Calculated properties

Compound & Symmetry & Case & measured & Functional & Remark & Result \\
\hline
BaCa$_2$CuSr & P4/mmm & - & - & DFT-LDA & - & average DOS within approximately ±0.2 eV of the Fermi level 1.028 states/eV per atom \\
CuGaN$_2$Ti$_4$ & P$\bar{6}$m2 & - & - & PET-OMat-S (machine-learned potential) & without LO-TO splitting & maximum zone-center phonon frequency (no LO-TO splitting) 597 1/cm \\
Hf2WPd & P4/mmm & +4.5% uniaxial strain along [110] & - & rev-vdW-DF2 & - & cell volume per atom 18.4 Å³/atom \\
CaClNaS & R3m & - & - & r2SCAN+rVV10 & - & formation enthalpy -2.20 eV per atom \\
GaTe$_2$Tl & P3m1 & - & - & r2SCAN+rVV10 & - & crystal density 6.578 g/cm^3; average nearest-neighbor distance 2.705 Å; lattice parameter a 4.222 Å; c 17.31 Å; Tl-site bond length averaged over the 4 nearest neighbours 2.808 Å \\
AsCl2Br & P1 & at 2 GPa & - & HSE06+D3 & - & lowest zone-center optical phonon frequency (negative if imaginary) 58.55 1/cm \\
NaScTe$_2$ & P$\bar{3}$m1 & - & - & PET-OMat-S (machine-learned potential) & - & bulk modulus B$_0$ 32 GPa \\
Nb7Pt & I4/mmm & - & - & HSE06 hybrid DFT & - & calculated E$_g$ 0.00 eV \\
HfN$_3$TiV & P3m1 & -0.8% equibiaxial strain in (0001) & - & r2SCAN meta-GGA & - & ε$_⊥$ (normal to the (0001) plane) 0.652 % \\
PSi & R3m & - & PSi (Cmc21): formation enthalpy -62 kJ/mol (298 K, relative to white phosphorus) & DFT-LDA & doubtful: it includes the strain energy of another functional's geometry & formation enthalpy -0.13 eV per atom \\
Ni$_3$Si & Pm$\bar{3}$m & - & - & DFT-LDA & without LO-TO splitting & maximum zone-center phonon frequency (no LO-TO splitting) 349 1/cm \\
MgPb$_2$SSe$_3$Sn & Pm & - & - & r2SCAN meta-GGA & - & highest zone-center phonon frequency of the computed cell 210.9 1/cm; mixing energy relative to MgPb$_2$SnS$_4$ and MgPb$_2$SnSe$_4$ in the P2/m structure 2.627 meV/atom \\
Al$_2$NiPtTi$_2$ & P$\bar{6}$m2 & - & - & HISS & - & calculated E$_g$ 0.00 eV \\
Al$_4$MgSr & P6/mmm & uniaxially strained by +2% along [11$\bar{2}$0], zero transverse strain & - & PET-MAD-S 1.6 (machine-learned potential) & without LO-TO splitting & maximum zone-center phonon frequency (no LO-TO splitting) 306 1/cm \\
Cu$_2$Pt$_2$Ti & I4/mmm & - & - & MACE-MPA-0 (machine-learned potential) & doubtful: the cell is unstable against strain in DFT & C$_{11}$ 145.1 GPa; C$_{12}$ 181.7 GPa; C$_{13}$ 150.5 GPa; C$_{33}$ 265.5 GPa; C$_{44}$ 68.35 GPa \\
CdLa2SiO6 & R-3 & - & - & HSE06 hybrid DFT & - & formation enthalpy -2.83 eV per atom \\
Al$_2$As$_5$Ga$_4$P & Pmm2 & - & - & HSE06 hybrid DFT & - & calculated E$_g$ 1.95 eV \\
Ta2NbHfN4 & Pmm2 & - & - & HSE06 hybrid DFT & - & cell volume per atom 11.0 Å³/atom \\
AgCNO & Cmcm & +2% equibiaxial strain in (100) & - & r2SCAN+D3(BJ) & - & lowest zone-center optical phonon frequency (negative if imaginary) 27.58 1/cm \\
PdV$_4$ & Fmmm & - & - & rev-vdW-DF2 & doubtful: it includes the strain energy of another functional's geometry & formation enthalpy -0.09 eV per atom \\
δ-WN & P-6m2 & +5.4% shear strain between [1-100] and [11-20] & - & HSE06 hybrid DFT & - & calculated E$_g$ 0.00 eV \\
MgS$_2$SeZn$_2$ & I$\bar{4}$m2 & - & - & DD-r2SCANH & - & calculated direct gap E$_g$,dir 3.695 eV \\
C$_3$GeSnV$_3$ & Amm2 & - & - & DFT (PBEsol) & without LO-TO splitting & maximum zone-center phonon frequency (no LO-TO splitting) 662 1/cm \\
NbPt2Cu & Pmmm & on the lattice of WPt2Cu & - & HSE06 hybrid DFT & without LO-TO splitting & maximum zone-center phonon frequency (no LO-TO splitting) 242 1/cm \\
Al$_2$S$_3$ & C2/m & - & - & DFT (PBEsol) & - & lowest zone-center optical phonon frequency (negative if imaginary) 44.74 1/cm \\
AsIn$_3$PSb & Cm & - & - & HSE06 hybrid DFT & - & formation enthalpy -0.26 eV per atom \\
CuPdAs & P4/nmm & - & - & SOGGA11 & - & formation enthalpy -0.22 eV per atom \\
Y3C2 & P-3m1 & - & - & MS-B86bl & - & average DOS within approximately ±0.2 eV of the Fermi level 0.365 states/eV per atom \\
Nb$_4$Ru & R$\bar{3}$m & - & - & HISS & - & calculated E$_g$ 0.00 eV \\
InNaS$_2$ & R$\bar{3}$m & - & volume 20.76 Å³/atom (diffraction) & LAK & - & cell volume per atom 21.3 Å³/atom \\
Pt$_2$SrZr & P4/mmm & - & - & PET-OMat-S (machine-learned potential) & - & bulk modulus B$_0$ 85 GPa \\
N$_4$TaTiZr$_2$ & Pmm2 & - & - & DFT (PBEsol) & - & formation enthalpy -1.70 eV per atom \\